DFT results

formula  space group  case  experiment  method  remark  highest-frequency Γ mode without LO–TO splitting [cm^-1]
cubic rhenium trioxide  Pm-3m  20 GPa  -  DFT-r2SCAN  without LO-TO splitting  820
HfVB2  P4/mmm  -  -  SevenNet-0 (machine-learned potential)  without LO-TO splitting  544
GaAl2As3  I-4m2  -  -  DFT-PBEsol  without LO-TO splitting  383
ordered Ga0.5Al0.5Sb  P-4m2  -  -  DFT-PBEsol  without LO-TO splitting  334
double hexagonal close-packed lanthanum  -  -  -  PET-OMAD-S (machine-learned potential)  doubtful: it relaxed to a cell whose proportions differ from the given one's by over 8%; without LO-TO splitting  57
rock-salt LiCl  Fm-3m  -  LiCl (Fm-3m): highest zone-centre phonon = 201 cm⁻¹ (film, far-infrared transmission)  DFT-PBEsol  without LO-TO splitting  209
ordered Ta0.5Nb0.5Ru  P4/mmm  -  -  MACE-MPA-0 (machine-learned potential)  without LO-TO splitting  183
chromium disilicide  P6422  -  highest zone-centre phonon = 456 cm⁻¹ (the highest Raman-active mode, at 295 K, by Raman spectroscopy, on a single crystal)  PET-OMAD-S (machine-learned potential)  without LO-TO splitting  468
perovskite barium stannate  -  -  highest zone-centre phonon = 723 cm⁻¹ (cubic perovskite, single crystal, LO3 mode, flux-grown, far-IR spectroscopy)  DFT-PBEsol  without LO-TO splitting  611
TaNbN  P3m1  -  -  PET-OMat-S (machine-learned potential)  without LO-TO splitting  521
GaAlN2  P3m1  +2% biaxial strain in the (0001) plane  -  DFT-PBEsol  without LO-TO splitting  684
LaZn  Pm-3m  -  -  DFT-PBEsol  without LO-TO splitting  123
Hf4CN3  Pm-3m  -  -  PET-OMAD-S (machine-learned potential)  without LO-TO splitting  587
ordered In0.5Ga0.5N  I-42d  -  -  PET-OMAD-S (machine-learned potential)  without LO-TO splitting  625
RhAl3  Pm-3m  -  -  DFT-PBE  without LO-TO splitting  355
TiNb2C3  P-3m1  -  -  DFT-PBEsol  without LO-TO splitting  645
InGaAlP3  P3m1  -  -  GFN1-xTB (tight binding)  without LO-TO splitting  379
IrCuAl  P3m1  -  -  SevenNet-0 (machine-learned potential)  without LO-TO splitting  381
β-lithium antimonide  -  -  -  PET-OMAD-S (machine-learned potential)  without LO-TO splitting  345
KScO2  R-3m  -  -  PET-OMAD-S (machine-learned potential)  without LO-TO splitting  514
rock-salt hafnium nitride  -  +3% [001] uniaxial strain, lateral dimensions fixed  -  DFT-PBEsol  without LO-TO splitting  501
YCu  Pm-3m  -  -  DFT-PBEsol  without LO-TO splitting  146
YAl2Si2  P-3m1  -  -  PET-OMAD-S (machine-learned potential)  without LO-TO splitting  380
VW2MoC4  Pmm2  -  -  SevenNet-0 (machine-learned potential)  without LO-TO splitting  744
Zn2AuGe  F-43m  -  -  DFT-PBEsol  without LO-TO splitting  115
YSn3  Pm-3m  lattice fixed to that of YIn3  -  SevenNet-l3i5 (machine-learned potential)  without LO-TO splitting  116
diamond cubic tin  -  -1.5% biaxial strain parallel to (001)  Sn (diamond cubic (alpha-Sn), Fd-3m): highest zone-centre phonon = 198 cm⁻¹ (film, 300 K, Raman spectroscopy)  DFT-PBEsol  without LO-TO splitting  187
WSiC2  P-4m2  -  -  PET-OMAD-S (machine-learned potential)  without LO-TO splitting  798
B3N2As  I-4m2  -  -  DFT-PBEsol  without LO-TO splitting  991
rock-salt zirconium carbide  -  4 GPa  ZrC (Fm-3m) at ambient pressure: zone-centre TO phonon = 13 THz (zone-centre optical mode, TO and LO not distinguished)  DFT-PBEsol  without LO-TO splitting  456
ScGaAlN3  I4mm  applied [110]–[001] shear of +3%  -  DFT-PBEsol  without LO-TO splitting  711
sodium azide  R-3m  -  -  SevenNet-l3i5 (machine-learned potential)  without LO-TO splitting  2190